DFT results

Formula	Symmetry	System	Theory	Remark	Result	experiment
Zn$_{2}$SeTe	P3m1, No. 156	-	r2SCAN	-	density 5.463 g cm⁻³; mean nearest-neighbor separation 2.518 Å; a 4.163 Å; c 13.66 Å; avg. NN distance at the Zn site (4 neighbors) 2.555 Å	-
Co$_{8}$RhPt	P4/m, No. 83	-	HSE06	-	calculated band gap 0.00 eV	-
K$_{3}$AgBr$_{2}$	I4/mmm, No. 139	-	PBEsol	-	mean atomic volume 36.7 Å³ per atom	-
Ti$_{2}$Ta$_{2}$C$_{3}$	C2/m, No. 12	-	optB86b-vdW	-	DOS within ~0.2 eV of E$_{F}$ 0.330 states/eV per atom	-
Hf$_{3}$IrAl$_{3}$Si$_{2}$	P$\bar{6}$2m, No. 189	-	optB88-vdW	-	ΔH$_{f}$ -0.68 eV atom⁻¹	-
LiCu$_{2}$VS$_{3}$Se	Cm, No. 8	-	HSEsol	doubtful	reciprocal of the direction-averaged inverse hole effective mass 0.705 m0	-
Cd$_{2}$Sn$_{2}$PAs$_{3}$	C2, No. 5	-	PET-OMat-S+D3(BJ) (machine-learned potential)	-	lowest zone-centre optic mode frequency (negative when imaginary) 38.28 1/cm	-
Ta$_{2}$Nb$_{7}$	C2/m, No. 12	(100)-plane biaxial strain: -2%	PET-MAD-S 1.6 (machine-learned potential)	-	lowest zone-centre optic mode frequency (negative when imaginary) 73.18 1/cm	-
EuGe2-type BaSi$_{2}$	-	P = 1 GPa	r2SCAN+D3(BJ)	-	mean atomic volume 24.8 Å³ per atom	BaSi2 (P-3m1) at ambient pressure: volume = 25.20 Å³/atom (diffraction)
Sn$_{2}$HgZn$_{3}$Te$_{6}$	P3m1, No. 156	-	HSE06	-	calculated minimum direct energy gap 0.973 eV	-
Cs$_{2}$Mg$_{3}$SiAs$_{4}$	C222, No. 21	-	r2SCAN	-	one-third of the trace of the high-frequency dielectric tensor 6.276; long-wavelength index of refraction (isotropic average) 2.505	-
EuIr$_{3}$B$_{2}$	P6/mmm, No. 191	-	HSE06	-	ΔH$_{f}$ -0.68 eV atom⁻¹	-
Pd$_{3}$WS$_{3}$Se$_{2}$	Cm, No. 8	-	r2SCAN	-	avg. NN distance at the W site (3 neighbors) 2.383 Å	-
Ba2GeI6	R-3m	-	HSE06+D3(BJ)	-	bulk elastic modulus 14 GPa	-
Ru$_{3}$As$_{7}$P$_{5}$	P1, No. 1	uniaxial strain ∥ [010]: +1%	PBEsol	-	calculated band gap 0.60 eV	-
MoW$_{3}$O$_{12}$	Pm, No. 6	+1.6% (001) biaxial strain, out-of-plane dimension fixed	PET-MAD-S 1.6 (machine-learned potential)	without LO-TO splitting	highest Γ-point phonon frequency 974 1/cm	-